Calculated properties

optB86b-vdW gives CaAs2O6 [P-31m] a net magnetization of 0.00 μB per atom.
r2SCAN gives CuAgBe4 [F-43m] a net magnetization of 0.00 μB per atom.
r2SCAN predicts that Cu4Au3Al [P4/mmm] has a net magnetization of 0.00 μB per atom.
r2SCAN gives PaPt3 [P63/mmc] a net magnetization of 0.00 μB per atom.
HSE06 predicts that Zn2GaO2N [Cmc21] has a net magnetization of 0.00 μB per atom.
PBEsol predicts that beta-YAl3 [R-3m] has a net magnetization of 0.00 μB per atom.
r2SCAN predicts that Ba4Ga2O7 [P21/c] has a net magnetization of 0.00 μB per atom.
r2SCAN predicts that BaNiSi2 [Cmcm] has a net magnetization of 0.00 μB per atom.
r²SCAN+rVV10 gives PtPb2 [I4/mcm] a net magnetization of 0.00 μB per atom.
r²SCAN+rVV10 predicts that ordered Cd0.2Zn0.8Se [I-4m2] has a net magnetization of 0.00 μB per atom.
r²SCAN+D4 predicts that ScTe3 [Cmcm] has a net magnetization of 0.00 μB per atom.
r2SCAN predicts that diamond cubic Si [Fd-3m] has a net magnetization of 0.00 μB per atom.
r2SCAN gives Zn4OS3 [P-43m] a net magnetization of 0.00 μB per atom.
HSE06 gives ZnSnSbP [Cc] a net magnetization of 0.00 μB per atom.
HSE06 gives Ag3AsO4 [P-43n] a net magnetization of 0.00 μB per atom.
r²SCAN+rVV10 predicts that ordered ZnTe0.5Se0.5 [I-42d] has a net magnetization of 0.00 μB per atom.
r2SCAN predicts that In10Si2O19 [Pm] has a net magnetization of 0.00 μB per atom.
r²SCAN+rVV10 predicts that Cs2S2O6 [P63mc] has a net magnetization of 0.00 μB per atom.
r2SCAN predicts that Ir2NbAl [I4/mmm] has a net magnetization of 0.00 μB per atom.
r2SCAN predicts that Ag8Mg15Al8SnTe32 [I-4] has a net magnetization of 0.00 μB per atom.
In the lab, GdTaO4 (C2/c) shows a saturation moment per atom of 1.147 μB (powder, saturating magnetisation at 2 K and 9 T). r2SCAN predicts that GdTaO4 [I41/a] has a net magnetization of 0.00 μB per atom.
r2SCAN gives Th8MgC5 [C2/m] a net magnetization of 0.00 μB per atom.
BEEF-vdW gives YPdPb [P-62m] a net magnetization of 0.00 μB per atom.
r2SCAN predicts that AgB3O5 [Pna21] has a net magnetization of 0.00 μB per atom.
r2SCAN predicts that Th2Au3 [P4/mbm] has a net magnetization of 0.00 μB per atom.
r2SCAN predicts that ordered Hg0.25Zn0.75Se [Pmn21] has a net magnetization of 0.00 μB per atom.
HSE06+D3 gives As2S3 [P21/c] a net magnetization of 0.00 μB per atom.
r²SCAN+rVV10 gives InPb3Bi [P21/m] a net magnetization of 0.00 μB per atom.
r²SCAN+rVV10 gives Ba3SiS5 [Pnma] a net magnetization of 0.00 μB per atom.
r2SCAN gives MnPd7P2 [I4/mmm] (remark: the magnetic order is undecided) a net magnetization of 0.47 μB per atom.
r2SCAN predicts that MgCuGa [Amm2] has a net magnetization of 0.00 μB per atom.
r2SCAN predicts that K2Bi8Se13 [C2/m] has a net magnetization of 0.00 μB per atom.